Simulation summary

Task: estimate the HSE06+D3(BJ) result for TaWMo₂S₈ [P3m1, #156].
Answer: theoretical band gap 0.00 eV

Q: What does DFT-r2SCAN give for cerium oxyselenide [P3̄m1, #164] (remark: doubtful: the cell isn't fully relaxed)?
A: The volume is 19.6 Å³/atom.

Task: estimate the TASK result for KLaSeTe [R3m, #160].
Answer: hole mass (harmonic mean over directions) 0.757 m_e

Task: estimate the DFT-HSE06 result for Li₂AlIrO₄ [P2/m, #10].
Answer: theoretical band gap 3.43 eV

Task: estimate the DFT-r2SCAN result for fluorite-type barium fluoride ((110) in-plane biaxial strain of +1.6%).
Answer: theoretical band gap 7.33 eV
As measured, unstrained BaF2 (Fm-3m) has a band gap of 10.5 eV.

Q: What does DFT-HSE06 give for Ba₃Sr₃P₃ICl₂ [Cm, #8] ((001) in-plane biaxial strain of -1.2%)?
A: The longest distance from Cl to its first shell of neighbours is 3.523 Å and the strain normal to the (001) plane is 0.986 %.

Task: estimate the DFT-PBEsol result for CaRhAl₄Si₂ [P4/mmm, #123] (remark: without LO-TO splitting).
Answer: highest zone-center phonon frequency 449 cm-1

Q: What does PET-MAD-S 1.6 (machine-learned potential) give for Sr₂Ca₄TeSeS₄ [C2, #5]?
A: The shear modulus (Hill average) is 33.76 GPa, the Young's modulus (Hill average) is 83.01 GPa, the highest zone-centre vibration of the computed cell is 246.7 cm⁻¹, the energy of mixing from Sr2Ca4TeSe5 and Sr2Ca4TeS5 in the C2 structure is 3.616 meV/atom, the Poisson's ratio (Hill average) is 0.229 and the longitudinal speed of sound in a polycrystal is 5.252 km/s.

Q: What does PET-MAD-S 1.6 (machine-learned potential) give for CdSnPAs [I212121]?
A: The lowest optical phonon at the zone centre (negative if imaginary) is 53.04 cm⁻¹, the mean lattice thermal conductivity at 300 K is 12.64 W/(m K) and the mean lattice thermal conductivity at 300 K with a single isotope of each element is 12.96 W/(m K).

Task: estimate the DFT-HSE06 result for SrAu₂P [I4̄m2, #119].
Answer: theoretical band gap 0.00 eV

Q: What does r2SCAN+D3(BJ) give for Al₄S₄TeSe [Cm, #8] (-4.5% biaxial strain parallel to (100), zero out-of-plane strain) (remark: without LO-TO splitting)?
A: The highest zone-center phonon frequency is 545 cm-1.

Task: estimate the DFT-PBEsol result for GaB₂P₂Sb [P3m1, #156] (remark: without LO-TO splitting).
Answer: highest zone-center phonon frequency 725 cm-1